Calculated properties

HSE06 gives Cd3MgS4 in I-42m a computed Eg^dir of 2.672 eV.

rev-vdW-DF2 predicts that AlGaInTe3 in Cm (+2.4% biaxial strain in the (001) plane, other dimensions held) has a computed Eg^dir of 0.971 eV.

B1WC predicts that C2H6N10O2 in P-1 (-2% biaxial strain in the (001) plane) has a computed Eg^dir of 4.690 eV.

evGW0@PBEsol gives β-indium monoselenide (at 1 GPa) a computed Eg^dir of 1.207 eV. In experiments on InSe (P63/mmc) at ambient pressure, the band gap is 1.27 eV (300 K, optical absorption).